delafossite AuAlO2 (space group #166) by DFT (PBEsol) -> unit-cell edge length a 2.898 Å, unit-cell parameter c 18.26 Å
ScInAlAs3 (scandium indium aluminum arsenide) (space group #156), C_As center (next to 3 In and 3 Sc), 8.33% C substitution by DFT (PBEsol) -> unit-cell edge length a 3.802 Å, unit-cell parameter c 9.368 Å, average distance from the impurity site to the 6 nearest atoms 2.386 Å, volume change per atom -3.564 %
Ir4GeSi3 (space group #26), As_Si center (site 2 of 3), 8.33% As substitution by DFT (PBEsol) -> unit-cell edge length a 3.378 Å, unit-cell parameter b 12.45 Å, unit-cell parameter c 5.529 Å, average distance from the impurity site to the 8 nearest atoms 2.600 Å, volume change per atom 0.892 %
Ga2AlPAs2 (space group #8), Cd_Al center, -1% biaxial strain in the (001) plane (indexed on the ordered cell), 25% Cd doping by DFT (PBEsol) -> unit-cell edge length a 12.98 Å, unit-cell parameter b 3.916 Å, unit-cell parameter c 5.699 Å, average distance from the impurity site to the 4 nearest atoms 2.568 Å, volume change per atom 1.356 %
InGaAsBi (space group Pmm2), Sn substituting for In, 12.5% Sn by DFT (PBE) -> unit-cell edge length a 4.451 Å, unit-cell parameter b 4.466 Å, unit-cell parameter c 6.379 Å, average distance from the impurity site to the 4 nearest atoms 2.828 Å, volume change per atom 0.722 %
VCrH (space group Cm) by DFT (PBE) -> unit-cell edge length a 4.336 Å, unit-cell parameter b 2.880 Å, unit-cell parameter c 4.386 Å, density ρ 6.358 g/cm^3, average nearest-neighbor distance ⟨d_NN⟩ 1.788 Å, β angle of the conventional unit cell 97.57 °
Na3Pb2 (space group C2/m) by DFT-LDA -> unit-cell edge length a 15.21 Å, unit-cell parameter b 5.290 Å, unit-cell parameter c 3.549 Å, density ρ 5.620 g/cm^3, average nearest-neighbor distance ⟨d_NN⟩ 3.256 Å, β angle of the conventional unit cell 90.13 °
Nb2CN (space group #187), Sb_Nb center, 5.56% Sb substitution by DFT (PBEsol) -> unit-cell edge length a 2.994 Å, unit-cell parameter c 5.724 Å, average distance from the impurity site to the 6 nearest atoms 2.419 Å, volume change per atom 1.597 %
InGa3P2As2 (space group #1) by DFT (PBEsol) -> unit-cell edge length a 3.995 Å, unit-cell parameter b 6.919 Å, unit-cell parameter c 6.940 Å, density ρ 4.917 g/cm^3, average nearest-neighbor distance ⟨d_NN⟩ 2.399 Å, mean nearest-neighbour (NN) distance of indium for a coordination number of 4 2.550 Å
MgZnO2 (magnesium zinc oxide) (space group #115), Fe_Zn center, site fraction 1/8 by DFT (PBE) -> unit-cell edge length a 3.298 Å, unit-cell parameter c 4.520 Å, average distance from the impurity site to the 4 nearest atoms 1.999 Å, volume change per atom 0.187 %
MgZnGe2O6 (space group #146), Cd_Zn center, site fraction 1/4 by DFT (PBE) -> unit-cell edge length a 5.050 Å, unit-cell parameter c 14.15 Å, average distance from the impurity site to the 3 nearest atoms 2.163 Å, volume change per atom 1.953 %
HfTiO4 (hafnium titanium oxide) (space group #4) by DFT (PBEsol) -> unit-cell edge length a 4.945 Å, unit-cell parameter b 5.034 Å, unit-cell parameter c 5.113 Å
MoGeSi (space group I4mm), Sb substituting for Ge, 1 in 9 by DFT (PBEsol) -> unit-cell edge length a 3.263 Å, unit-cell parameter c 8.083 Å, average distance from the impurity site to the 10 nearest atoms 2.727 Å, volume change per atom 1.969 %
cuprostibite (Cu2Sb) by DFT (PBE) -> unit-cell edge length a 4.033 Å, unit-cell parameter c 6.148 Å, density ρ 8.266 g/cm^3, average nearest-neighbor distance ⟨d_NN⟩ 2.617 Å, minimum interatomic distance 2.592 Å [lab value: a = 3.97, c = 6.07 Å (γ (C38)), density 8.339 g/cm³]
theta-Al2O3 by DFT (PBEsol) -> unit-cell edge length a 11.81 Å, unit-cell parameter b 2.921 Å, unit-cell parameter c 5.637 Å, density ρ 3.591 g/cm^3, average nearest-neighbor distance ⟨d_NN⟩ 1.792 Å, β angle of the conventional unit cell 104.1 ° [lab value: a = 11.795, b = 2.91, c = 5.621 Å (powder, diffraction structure refinement, on the paper's own axes), density 3600 kg/m³ (θ, approximate value)]
Cd8Se3Te5 (space group Pm), In substituting for Cd (site 6 of 8), 12.5% In by r2SCAN meta-GGA -> unit-cell edge length a 7.849 Å, unit-cell parameter b 4.644 Å, unit-cell parameter c 14.93 Å, average distance from the impurity site to the 4 nearest atoms 2.790 Å, volume change per atom 1.969 %